Crystal	Symmetry	System	lab value	Theory	Result
HfTi3Si8	C222	Si-site As (As_Si) (next to 5 Si and 5 Ti), 1 in 24	-	DFT-r2SCAN	lattice parameter a 4.850 Å; b-axis lattice constant 8.639 Å; unit-cell edge length c 8.345 Å; average bond length at the dopant site (10 nearest neighbors) 2.722 Å; relative change in mean atomic volume 0.460 %
K2PtC2	P-3m1	C-site B (B_C), 25% B	-	DFT-r2SCAN	lattice parameter a 5.229 Å; unit-cell edge length c 5.259 Å; d_avg (doped site to nearest atom) 1.412 Å; relative change in mean atomic volume 4.866 %
B1 AlN	-	-	a = 4.045 Å (powder); AlN (hexagonal, P63mc): density 3.26 g/cm³ (theoretical)	DFT-PBEsol	lattice parameter a 4.055 Å; ρ 4.084 g/cm^3; mean nearest-neighbour (NN) spacing 2.027 Å; minimum interatomic distance 2.027 Å
In3GaAl2As6	P3m1	-	-	DFT-PBEsol	lattice parameter a 4.143 Å; unit-cell edge length c 20.51 Å
Si2GeN4	P21/m	-	-	DFT (LDA)	lattice parameter a 7.701 Å; b-axis lattice constant 2.950 Å; unit-cell edge length c 7.732 Å; ρ 4.021 g/cm^3; mean nearest-neighbour (NN) spacing 1.740 Å; β (conventional cell) 119.6 degrees
NbMoCN	P3m1	C-site O (O_C), 11.1% O	-	DFT-PBE	lattice parameter a 2.966 Å; unit-cell edge length c 5.534 Å; average bond length at the dopant site (6 nearest neighbors) 2.241 Å; relative change in mean atomic volume 0.213 %
Ti6C5N	C2/m	-	-	DFT (LDA)	lattice parameter a 5.199 Å; b-axis lattice constant 9.008 Å; unit-cell edge length c 5.198 Å; ρ 5.227 g/cm^3; mean nearest-neighbour (NN) spacing 2.119 Å; β (conventional cell) 109.5 degrees
ZrNi2	Fd-3m	Fe substituting for Ni, 6.25% Fe	-	DFT-PBEsol	lattice parameter a 6.867 Å; average bond length at the dopant site (6 nearest neighbors) 2.427 Å; relative change in mean atomic volume -0.208 %
V2RuCoGe2	Pmn21	-	-	DFT-PBEsol	lattice parameter a 3.780 Å; b-axis lattice constant 5.976 Å; unit-cell edge length c 7.069 Å; ρ 8.468 g/cm^3; mean nearest-neighbour (NN) spacing 2.423 Å; minimum interatomic distance 2.346 Å
In3GaAs4	P-43m	Ga-site Fe (Fe_Ga), 1 in 4	-	DFT-PBE	lattice parameter a 6.069 Å; average bond length at the dopant site (4 nearest neighbors) 2.444 Å; relative change in mean atomic volume -0.461 %
LiMg6GaO8	P4/mmm	Mg-site In (In_Mg) (site 2 of 3), 1 in 12	-	DFT-PBE	lattice parameter a 4.300 Å; unit-cell edge length c 8.625 Å; average bond length at the dopant site (6 nearest neighbors) 2.202 Å; relative change in mean atomic volume 4.829 %
W2SSe3	P-3m1	-	-	rev-vdW-DF2	lattice parameter a 3.268 Å; unit-cell edge length c 25.85 Å